Crystal	Space group	Method	Cell volume per atom [Å^3/atom]	measured
PtMnDy2O6	P21/c	r2SCAN+U	12	-
Cu7Pd6	I4/mmm	DFT (r2SCAN)	13	-
Sn2Te5	C2/m	DFT (r2SCAN)	32	-
Tl3SbS3	R3m	r2SCAN+rVV10	28	-
BaTeS3	Pnma	hybrid DFT (HSE06)	29	-
Sr3B2O6	R-3c	DFT (r2SCAN)	13	volume 13.48 Å³/atom (diffraction)
Ir2Y2Ge	C2/c	DFT (r2SCAN)	20	-
InLaS3	Pnma	DFT (r2SCAN)	22	-
HgZn2S3	Cc	DFT (r2SCAN)	21	-
CdSiN2	Pna21	r2SCAN+rVV10	12	-
Ag2SO3	P21/c	DFT (r2SCAN)	15	volume 14.69 Å³/atom (diffraction)
W4Nb5	I4/mmm	DFT (r2SCAN)	17	-
G-phase Co16Nb6Ge7	-	DFT (r2SCAN)	13	-
In2Ti3N	P4132	DFT (r2SCAN)	15	-
CuZr4O2	Cmcm	DFT (r2SCAN)	15	-
CuAsSe	Pnma	r2SCAN+rVV10	21	CuAsSe (Pbcn): volume 21.29 Å³/atom (diffraction)
Y2CrO6	I-42m	r2SCAN+U	14	-
Bi3Se4	R-3m	r2SCAN+rVV10	29	volume 29.67 Å³/atom (diffraction)
SrPbO2	P21/c	r2SCAN+rVV10	18	-
ordered Ga0.2Al0.8Sb	Imm2	DFT (r2SCAN)	29	-
Ba5Sb3O	I4/mcm	r2SCAN+rVV10	37	-
NbTi4C4	I4/m	DFT (r2SCAN)	11	-
AlYTe3	Ama2	r2SCAN+rVV10	36	-
MgSc3N	Pm-3m	DFT (r2SCAN)	18	-